Simulation summary

When SnReSe<sub>4</sub> (No. 12) is calculated with r²SCAN+rVV10 (remark: doubtful), the maximum spin magnetic moment on a single atom is 1.861 μB.

When RhCuF<sub>6</sub> (No. 12) (C2/m order with 33% unlike pairs) is calculated with HSE, the maximum spin magnetic moment on a single atom is 1.290 μB.

When Y<sub>3</sub>CoGaS<sub>7</sub> (No. 173) (spins ferromagnetic) is calculated with HSE, the maximum spin magnetic moment on a single atom is 2.537 μB.

When In2CrTeO8 (Cmmm) is calculated with r²SCAN, the maximum spin magnetic moment on a single atom is 2.142 μB.

We ran HSE12s on ordered VPtSe2.5Te1.5 (P3m1) (ferromagnetic configuration) and found that its maximum spin magnetic moment on a single atom is 2.235 μB.

We ran BEEF-vdW on Ba<sub>4</sub>HfSn<sub>2</sub>RuO<sub>12</sub> (No. 166) and found that its maximum spin magnetic moment on a single atom is 1.415 μB.

We ran EV93 on C<sub>10</sub>H<sub>8</sub>Cl<sub>2</sub>CuI<sub>2</sub>N<sub>2</sub> (No. 2) and found that its maximum spin magnetic moment on a single atom is 0.541 μB.

When CdCr2GeO6 (R3) is calculated with HSE, the maximum spin magnetic moment on a single atom is 2.648 μB.

When β-BiFeO3 (Pnma) is calculated with HSE (remark: not the ground state), the maximum spin magnetic moment on a single atom is 4.241 μB. In experiments on BiFeO3 (R3c), the ordered moment is 3.8 μB (for Fe, approximate).

We ran SCAN+rVV10 on ScAgCu2F8 (I-4) (+1.2% biaxial strain in the (001) plane) and found that its maximum spin magnetic moment on a single atom is 0.801 μB.

When C2H8MnN2O4Te2 (P21/c) (at 8 GPa) is calculated with LDA+U, the maximum spin magnetic moment on a single atom is 4.559 μB.

When WV2O6 (P42/mnm) (-1.5% uniaxial strain along [100]) is calculated with HSE, the maximum spin magnetic moment on a single atom is 1.625 μB. Experiment gives unstrained WV2O6 (P42/mnm) an ordered moment of 0.9 μB (for V, neutron powder diffraction).

We ran PBE+U on Cs<sub>2</sub>RbFe<sub>2</sub>F<sub>7</sub> (No. 139) and found that its maximum spin magnetic moment on a single atom is 3.770 μB.

When PtPd3Ni4 (I4/mmm) is calculated with GGA-PBEsol (remark: doubtful: the k-mesh, or the interpolation on it, may be too coarse), the maximum spin magnetic moment on a single atom is 0.750 μB.

When Ca<sub>2</sub>MnO<sub>3</sub> (No. 71) is calculated with GGA-PBEsol, the maximum spin magnetic moment on a single atom is 4.096 μB.

We ran PBEsol+U on Li2MnTeO6 (R3) (spins up-up-down) and found that its maximum spin magnetic moment on a single atom is 2.580 μB and its E − E(FM start) is 9.073 meV per Mn atom.